| crystal | symmetry | system | theory | theoretical band-gap energy [eV] | measured |
|---|---|---|---|---|---|
| Ag2PbPI | P3m1 | - | HSE06@PBE | 1.3 | - |
| β-bismuth monoiodide | - | +2.25% axial strain in the [100] direction | HSE06@PBE | 1.1 | BiI (C2/m): band gap = 0.12 eV (at 316 K, by angle-resolved photoemission, on a single crystal) |
| zirconium dioxide | P4₂/nmc, tetragonal | -1.5% axial strain in the [110] direction | HSE06@PBE | 6.1 | unstrained ZrO2 (tetragonal, P42/nmc): band gap = 5.8 eV |
| NaH₂Sb₃O₉ | P-1, triclinic | - | HSE06@PBE | 3.6 | - |
| copper(I) telluride | C2/c, monoclinic | - | revPBE+D3 | 0.4 | Cu2Te (phase not stated): optical gap = 1.08 eV |
| ordered MoS₀.₅Se₁.₅ | P3m1, trigonal | - | HSE06@PBE | 1.1 | - |
| ordered Mg₀.₈Zn₀.₂O | R-3m, rhombohedral | - | GGA-PBEsol | 3.1 | - |
| Be₂Mn | P6₃/mmc, hexagonal | +1.6% biaxial (0001) strain at constant perpendicular cell length | TPSS | 0.0 | - |
| ordered In₁.₂₅Al₀.₇₅NP | P3m1, trigonal | (0001) biaxial strain, ε = +2% | r²SCAN | 0.0 | - |
| SnSi₂Ge₃ | I-4m2, tetragonal | +1.2% shear, axes [100] and [001] | HSE06 | 0.7 | - |
| ordered NbS₀.₅Se₁.₅ | P-6m2, hexagonal | (0001) biaxial strain, ε = +1.5% | GFN1-xTB (tight binding) | 0.0 | - |
| LaLuTa₂O₈ | C2, monoclinic | (100) biaxial strain, ε = -2.4% | HSE06@PBE | 5.9 | - |
| Ba₃HfTi₂O₉ | Amm2, orthorhombic | -1.2% axial strain in the [001] direction | r²SCAN | 2.9 | - |
| rorisite (CaFCl) | P4/nmm | at 2.5 GPa | GW (G₀W₀@PBE) | 8.9 | - |
| YGa5N6 | P3m1 | - | GGA-PBE | 1.5 | - |
| ordered LiTa₀.₅Nb₀.₅O₃ | C2, monoclinic | +1% axial strain in the [010] direction | GGA-PBE | 3.8 | - |